Calculations on Ba2Cu2BiAs in P-6m2 (at 1 GPa) with DFT (PBEsol) yield a mean atomic volume of 26.4 A^3/atom.

Calculations on orthorhombic hafnium tantalum silicide (Hf3Ta3Si4) in Amm2 (uniaxial strain ∥ [100]: -2%) with r2SCAN meta-GGA yield a lattice parameter a of 3.568 Å, a cell length b of 9.646 Å, a cell length c of 9.594 Å, a crystallographic density Dx of 11.97 g/cm3, a mean NN distance of 2.550 Å and a minimum first-shell coordination distance d_min of Ta of 2.603 Å.

With r2SCAN meta-GGA, we obtain for orthorhombic Cu2GeSTe2 in Imm2 a d_max from Te to its first coordination shell of 2.618 Å.

With r2SCAN meta-GGA, we obtain for rhombohedral Ba2PtAl intermetallic in R3m a lattice parameter a of 4.436 Å, a cell length c of 27.21 Å, a crystallographic density Dx of 5.337 g/cm3 and a mean NN distance of 2.992 Å.

Calculations on As2S3 in P-1 (-1% biaxial strain in the (001) plane) with rev-vdW-DF2 yield a me* of 0.59 m_0.

Calculations on tetragonal CaPbSSe in P4mm with HISS yield a calculated VBM–CBM gap of 1.07 eV.

Calculations on SnGeSeTe in R-3m (R-3m order with 38% unlike pairs) with r2SCAN meta-GGA (remark: doubtful: the gap is so narrow that the bands may be crossed or inverted) yield a calculated VBM–CBM gap of 0.04 eV.

Calculations on NiAs-type IrSn in P6_3/mmc with DFT-LDA yield a mean atomic volume of 18.8 A^3/atom. In experiments on it, the volume is 19.05 Å³/atom (diffraction).

Calculations on rhombohedral yttrium scandium oxide (Y3ScO6) in R3 (uniaxial strain ∥ [0001]: -1.6%) with r2SCAN meta-GGA yield a me* of 0.73 m_0.

Calculations on hcp metallic lithium in P6_3/mmc with DFT-LDA yield a mean atomic volume of 18.9 A^3/atom. In the lab, it shows a volume of 21.34 Å³/atom (78 K, diffraction).

Calculations on beta-oxygen (O) (at a pressure of 1 GPa) with HSE06+D3 yield a mean NN distance of 1.209 Å, a minimum first-shell coordination distance d_min of O of 1.209 Å and a d_max from O to its first coordination shell of 1.209 Å.

Calculations on hexagonal Ca3O3S4Ta2 in P6_3 with r2SCAN meta-GGA yield a crystallographic density Dx of 4.890 g/cm3, a mean NN distance of 2.233 Å, a lattice parameter a of 9.640 Å, a cell length c of 5.556 Å and a mean Ca-site bond distance (CN = 2) of 2.347 Å.

With HSE06 hybrid DFT, we obtain for trigonal lanthanum yttrium aluminum oxide (La3Y2AlO9) in P3m1 a mean atomic volume of 14.2 A^3/atom.

With rVV10, we obtain for monoclinic C14H8Te2 in P2_1/c a frequency of the lowest Γ-point optical mode (negative values denote imaginary frequencies) of 21.80 cm⁻¹.

With SCAN+rVV10, we obtain for monoclinic tin lead oxide (Sn3PbO8) in Pm a median optical transition energy E_med of 7.617 eV.

With evGW@r2SCAN, we obtain for La4Ti3O12 in R-3 (+1.6% biaxial strain in the (0001) plane) a calculated VBM–CBM gap of 5.46 eV. In experiments on unstrained La4Ti3O12 (R-3), the band gap is 3.95 eV (powder, diffuse reflectance onset).